Computed values

Experiment gives MgB2 (P6/mmm) a = 3.086, c = 3.524 Å (hexagonal) and a density of 2.63 g/cm³ (hexagonal, theoretical density from lattice).
Q: What does PBEsol give for AlB2-type MgB2 (No. 191)?
A: The lattice constant a is 3.062 Å, the cell length c is 3.504 Å, the ρ is 2.681 g/cm3, the mean nearest-neighbour distance is 2.008 Å and the average distance from Mg to its 12 nearest neighbors is 2.489 Å.

Task: estimate the r2SCAN result for Ga4AlN2As3 (No. 160).
Answer: lattice constant a 3.693 Å, cell length c 45.49 Å, ρ 5.180 g/cm3, mean nearest-neighbour distance 2.145 Å, shortest Al nearest-neighbour distance 1.871 Å and maximum first-shell bond length around aluminum 1.871 Å

Task: estimate the r2SCAN result for Cd2Zn2S3Se (No. 38).
Answer: lattice constant a 3.990 Å, b-axis lattice constant 8.035 Å, cell length c 11.54 Å, ρ 4.766 g/cm3, mean nearest-neighbour distance 2.415 Å and average distance from Zn to its 4 nearest neighbors 2.385 Å

Experimentally, MgV2O6 (C2/m) has a = 9.28, b = 3.501, c = 6.731 Å (powder, X-ray diffraction, on the paper's own axes).
Task: estimate the PBEsol result for MgV2O6 (C2/m).
Answer: lattice constant a 9.890 Å, b-axis lattice constant 3.463 Å, cell length c 6.994 Å, ρ 3.112 g/cm3, mean nearest-neighbour distance 1.734 Å and β (conventional cell) 98.13 °

In experiments on CaCO3 (calcite, R-3c) at ambient pressure, a = 4.99, c = 17.04 Å and the density is 2.7 g/cm³.
Q: What does r2SCAN give for calcite CaCO3 (at 7.5 GPa)?
A: The lattice constant a is 4.966 Å, the cell length c is 16.01 Å, the ρ is 2.917 g/cm3, the mean nearest-neighbour distance is 1.487 Å, the shortest C nearest-neighbour distance is 1.285 Å and the maximum first-shell bond length around carbon is 1.285 Å.

Task: estimate the r2SCAN result for SnSi2 (No. 119) (+1% biaxial strain in the (001) plane).
Answer: lattice constant a 4.149 Å, cell length c 17.37 Å, ρ 3.886 g/cm3, mean nearest-neighbour distance 2.504 Å, shortest Si nearest-neighbour distance 2.431 Å and maximum first-shell bond length around silicon 2.586 Å

Task: estimate the HSE06 result for MgCdS2 (No. 141).
Answer: lattice constant a 5.332 Å, cell length c 10.70 Å, ρ 4.384 g/cm3, mean nearest-neighbour distance 2.610 Å and average distance from S to its 6 nearest neighbors 2.670 Å

Task: estimate the r2SCAN result for TiZn2Si (No. 123) (+2% biaxial strain in the (001) plane).
Answer: lattice constant a 3.833 Å, cell length c 3.924 Å, ρ 5.955 g/cm3, mean nearest-neighbour distance 2.710 Å, shortest Si nearest-neighbour distance 2.710 Å and maximum first-shell bond length around silicon 2.743 Å

Experimentally, Fe3Ga (Fm-3m) has a = 5.812 Å.
Task: estimate the r2SCAN result for D03 Fe3Ga.
Answer: lattice constant a 5.794 Å, ρ 8.102 g/cm3, mean nearest-neighbour distance 2.509 Å, shortest Ga nearest-neighbour distance 2.509 Å and maximum first-shell bond length around gallium 2.509 Å

Q: What does r2SCAN give for HfRhNiCu (Pmmm) (-1.6% biaxial strain in the (001) plane)?
A: The lattice constant a is 3.539 Å, the b-axis lattice constant is 3.824 Å, the cell length c is 4.018 Å, the ρ is 12.33 g/cm3, the mean nearest-neighbour distance is 2.605 Å and the shortest Cu nearest-neighbour distance is 2.605 Å.

As measured, Cu2SiS3 (Cmc21) has a = 3.684, c = 6.004 Å (high-temperature form, 298 K, on the paper's own axes) and a density of 3.81 g/cm³ (high-temperature form).
Q: What does r2SCAN give for Cu2SiS3 (Cmc21)?
A: The lattice constant a is 10.91 Å, the b-axis lattice constant is 6.353 Å, the cell length c is 6.042 Å, the ρ is 3.987 g/cm3, the mean nearest-neighbour distance is 2.172 Å and the average distance from Si to its 4 nearest neighbors is 2.161 Å.

In the lab, CeFeGe3 (BaNiSn3 type, I4mm) at ambient pressure shows a = 4.332 Å.
Task: estimate the r2SCAN result for CeFeGe3 (I4mm) (at 7.5 GPa).
Answer: lattice constant a 4.179 Å, cell length c 9.680 Å, ρ 8.131 g/cm3, mean nearest-neighbour distance 2.396 Å, shortest Fe nearest-neighbour distance 2.206 Å and maximum first-shell bond length around iron 2.278 Å

Q: What does PBEsol give for MnCo (No. 65) (remark: not the ground state; doubtful)?
A: The lattice constant a is 3.486 Å, the b-axis lattice constant is 10.46 Å, the cell length c is 3.429 Å, the ρ is 9.071 g/cm3 and the mean nearest-neighbour distance is 2.424 Å.

Task: estimate the r2SCAN result for GeSi6C (No. 160).
Answer: lattice constant a 3.712 Å, cell length c 36.50 Å, ρ 2.896 g/cm3, mean nearest-neighbour distance 2.193 Å, shortest C nearest-neighbour distance 1.899 Å and maximum first-shell bond length around carbon 1.899 Å

Task: estimate the r2SCAN result for TaW2Mo (No. 71).
Answer: lattice constant a 3.188 Å, b-axis lattice constant 4.499 Å, cell length c 9.069 Å, ρ 16.46 g/cm3, mean nearest-neighbour distance 2.745 Å and average distance from Mo to its 8 nearest neighbors 2.749 Å

Q: What does HSE06 give for BSi2As (No. 122)?
A: The lattice constant a is 5.076 Å, the cell length c is 10.03 Å, the ρ is 3.647 g/cm3, the mean nearest-neighbour distance is 2.113 Å, the shortest Si nearest-neighbour distance is 2.022 Å and the maximum first-shell bond length around silicon is 2.022 Å.